DFT results

In2Ga3Al2P7 (R3m), on the lattice of In2Ga3Al2As7 by r²SCAN -> theoretical lowest direct band-gap energy E_dir 0.912 eV
ordered Ga0.25Al0.75N (P3m1) by HSEsol -> theoretical lowest direct band-gap energy E_dir 4.672 eV [lab value: Ga0.25Al0.75N (alloy, wurtzite, P63mc): band gap 5.25 eV (film, 300 K, deep-UV photoluminescence)]
2H-barium nickel trioxide (P63/mmc), biaxially strained by +1.5% in the (10-10) plane by r²SCAN -> theoretical lowest direct band-gap energy E_dir 1.728 eV
Ag2HgSiTe4 (I-42m) by PBE0 -> theoretical lowest direct band-gap energy E_dir 1.218 eV
GaAlTe3 (Cc), biaxially strained by -1% in the (100) plane by r²SCAN -> theoretical lowest direct band-gap energy E_dir 1.032 eV
ZnCd4S4Se (R3m), biaxially strained by +1.2% in the (0001) plane by rev-vdW-DF2 -> theoretical lowest direct band-gap energy E_dir 0.834 eV
CdK2Br2Cl2 (C2/m) by DD-r2SCANH -> theoretical lowest direct band-gap energy E_dir 6.601 eV
CdMg5O6 (P-3m1) by LDA -> theoretical lowest direct band-gap energy E_dir 2.516 eV
2H-copper aluminum dioxide (P63/mmc), biaxially strained by -0.8% in the (10-10) plane by WC -> theoretical lowest direct band-gap energy E_dir 2.467 eV
ordered Sn0.6Ge0.4S2 (P-3m1), biaxially strained by -1.6% in the (0001) plane by vdW-DF3-opt1 -> theoretical lowest direct band-gap energy E_dir 0.905 eV
Cs2YLuS4 (P-3m1) by TM -> theoretical lowest direct band-gap energy E_dir 2.800 eV
BiAgO2 (C2/m) by RS-DDH -> theoretical lowest direct band-gap energy E_dir 3.595 eV
magnesium orthogermanate (Imma), at p = 16 GPa by SCAN0 -> theoretical lowest direct band-gap energy E_dir 6.409 eV [lab value: Mg2GeO4 (spinel, Fd-3m): optical gap 5.1 eV (film, spectroscopic ellipsometry)]
MgCa3BaTe5 (Cm) by rev-vdW-DF2 -> theoretical lowest direct band-gap energy E_dir 1.955 eV
Li2HgSiS3Se (Cm) by HSE -> theoretical lowest direct band-gap energy E_dir 2.869 eV
Zn3Mg2S3Te2 (R3m) by HSE -> theoretical lowest direct band-gap energy E_dir 1.244 eV, directional harmonic mean hole mass ⟨1/mh*⟩⁻¹ 0.338 m_e